First-principles data

N12 run on LaSb (lanthanum antimonide) (P4/mmm, tetragonal) finished: average volume per atom = 28.7 Å³/atom; vs lab value: LaSb (Fm-3m): volume 33.93 Å³/atom (diffraction)
SevenNet-0 (machine-learned potential) run on ordered HgSe0.75S0.25 (P-43m, cubic) finished: formation enthalpy = -0.19 eV per atom